1. LaNiBi(110) slab [F-43m], 7.0 Å film: BLYP work function 3.25 eV
2. AgTlS(010) slab [Pnma], 6.5 Å film: DFT-HSE06 calculated smallest direct gap 1.738 eV
3. Mg4YAg [Pmma]: DFT-PBEsol energy of formation -0.14 eV/atom
4. Ag2Sn3Se8(100) slab [C2/m], 12.5 Å film: DFT (LDA) (remark: doubtful: it includes the strain energy of another functional's geometry) surface energy 0.05 J/m2
5. Ta5Ru(110) slab [P4/mmm], 9.1 Å film: HSEsol+SOC work function 4.81 eV
6. Ir3Co2 [R-3m]: DFT-r2SCAN lattice constant a 2.667 Å, lattice constant c 31.91 Å, density 17.60 g/cm³, mean distance to the nearest neighbour 2.592 Å, shortest distance between two atoms 2.588 Å
7. CaCu2Zn3 [P6/mmm]: DFT-PBEsol density of states within about 0.4 eV of the Fermi level 0.436 states/eV per atom
8. Cs2GeBr6(110) slab [Fm-3m], 3.8 Å film: PBEsol+D3 (remark: doubtful: it includes the strain energy of another functional's geometry) surface energy 0.24 J/m2
9. LiBeAs [P63mc], neutral Be-on-Li antisite, 72-atom cell: N12-SX calculated widest gap near the Fermi level 0.397 eV, calculated gap between filled and empty levels 0.397 eV, net spin moment of the cell 1 μB, largest spin moment on one atom 0.128 μB
10. AuAl [P4/nmm]: r²SCAN+D4 density of states within about 0.2 eV of the Fermi level 0.263 states/eV per atom, mean Fermi velocity 8.399 10⁵ m/s
11. CsBeCl3(110) slab [C2/m], 14.0 Å film: HSE12 calculated band gap 6.87 eV
12. ScSbSe2Te [Cm], sheet, 1 layer: HSE06+D3 mean distance to the nearest neighbour 2.736 Å, height between the outermost atoms 6.911 Å, lattice constant a 3.972 Å, lattice constant b 21.14 Å
13. fergusonite lanthanum orthoniobate, substitutional Hf impurity at the Nb site, 1 in 4: DFT-r2SCAN calculated widest gap near the Fermi level 3.963 eV, calculated gap between filled and empty levels 0.000 eV; vs experiment: undoped LaNbO4 (monoclinic fergusonite, C2/c): band gap = 4.35 eV (powder, UV-vis diffuse reflectance)
14. VMoF6 [P4/mmm]: DFT-r2SCAN (remark: doubtful: two programs disagree under PBEsol) volume 15.8 Å³/atom
15. Co3PtNi2(11-20) slab [P3m1], 5.1 Å film: DFT-PBEsol net moment 1.18 μB/atom
16. Co2Pd3Ni4 [C2/m]: DFT-PBEsol shortest distance between two atoms 2.431 Å
17. Sn2Te2Se [R-3m], sheet, 2 layers: DFT-HSE06 (remark: doubtful: the k-mesh, or the interpolation on it, may be too coarse) density of states within about 0.2 eV of the Fermi level 0.362 states/eV per atom
18. MgZn2N2 [P-3m1], (10-11) surface, 12.8 Å film: optPBE-vdW calculated smallest direct gap 0.296 eV
19. Ag10Au2AlSn3 [P4mm], middle pair: DFT-r2SCAN (remark: doubtful) density of states within about 0.4 eV of the Fermi level 0.268 states/eV per atom
20. MnRhTe(110) slab [F-43m], 6.4 Å film: r²SCAN+SOC work function 4.43 eV
21. gadolinium indate [P63cm], substitutional Y impurity at the Gd site (site 2 of 2), 1 in 6: DFT-PBEsol calculated widest gap near the Fermi level 1.772 eV, calculated gap between filled and empty levels 1.772 eV
22. RbHgBr3 [C2/m], (001) surface, 15.3 Å film: PET-OMat-S (machine-learned potential) surface energy 0.04 J/m2
23. Ba3Pd4Au4 [I-42m], neutral N interstitial, 33-atom cell, from the pure elements: DFT-r2SCAN (remark: doubtful: it includes the strain energy of another functional's geometry) defect formation energy 1.36 eV
24. LiBa2RuO6(110) slab [Fm-3m], 5.6 Å film: DFT-r2SCAN surface energy 0.67 J/m2